First-principles data

| Formula | Symmetry | Case | Functional | Remark | Result | observed |
|---|---|---|---|---|---|---|
| epsilon-gallium selenide | - | two-dimensional (2D) nanosheet, 4 layers | PBE+D3(BJ) | - | valence band maximum below the vacuum level 5.17 eV | GaSe (P-6m2): ionisation energy = 5.4 eV (ultraviolet photoemission in ultrahigh vacuum) |
| hcp copper | - | - | CHGNet 0.3.0 (machine-learned potential) | - | volume per atom 11.8 Å³ per atom | Cu (Fm-3m): volume = 11.81 Å³/atom (diffraction) |
| monoclinic WTiGe2Si2(100) | C2 | 4.2 Å film | PBEsol | - | electronic DOS in a window of about ±0.2 eV centered on the Fermi energy 0.604 states/eV per atom | - |
| AlInN2 | - | (010)-oriented film, about 12 Å thick (on the ordered crystal's own axes), with Sc for the outermost In | PBEsol | - | average nearest-neighbor distance 1.947 Å; thickness between the outermost atoms 9.260 Å; shortest interatomic distance between a substituted site and the remainder of the film 1.996 Å | - |
| hexagonal Pb3Zn6La2Si | P-6m2 | - | PBEsol | - | volume per atom 22.0 Å³ per atom | - |
| monoclinic In2K9Cs3As6 | Pm | - | PET-OMat-S (machine-learned potential) | - | formation enthalpy -0.39 eV/atom | - |
| PdNiGe | P4/nmm | neutral Pd vacancy, 24-atom cell, from the pure elements | LDA | doubtful: it includes the strain energy of another functional's geometry | energy of formation 1.72 eV | - |
| orthorhombic SnTiS4(110) | Imma | 5.0 Å film | HSE06 | - | calculated bandgap 1.58 eV | - |
| monoclinic Ti3NbO8 | P2/m | neutral O monovacancy (site 3 of 4), 24-atom cell | PBE | - | average outward relaxation of the first-neighbor shell around the defect 0.219 Å; greatest distance moved by any host atom 0.255 Å | - |
| tetragonal lithium nitride hydride(001) | I4_1/a | 4.9 Å film | WC | - | electron affinity 1.34 eV | - |
| TiSiC2 | P3m1 | Nb substituting for Ti (site 2 of 3), 1 in 9 | PBEsol | doubtful | total magnetization of the cell 0.994 μB | - |
| triclinic Ga5AlAs4Sb2 | P1 | - | PBE | - | compression modulus 55 GPa | - |
| cubic Laves phase Ni2Ca | - | - | PBEsol | - | lattice parameter a 7.070 Å | a = 7.252 Å (cubic Laves phase, powder XRD) |
| WMoS3Se | Cm | sheet, 3 layers | PBE+D3(BJ) | - | average nearest-neighbor distance 2.422 Å; thickness between the outermost atoms 15.62 Å; mean spacing of neighbouring layers 6.162 Å | - |
| cubic ZnAl3(111) | Pm-3m | 11.6 Å film | PBEsol | doubtful: it includes the strain energy of another functional's geometry | E_surf 0.94 J/m2 | - |
| orthorhombic Mo2TiSi6 | C222 | - | LDA | - | electronic DOS in a window of about ±0.2 eV centered on the Fermi energy 0.374 states/eV per atom | - |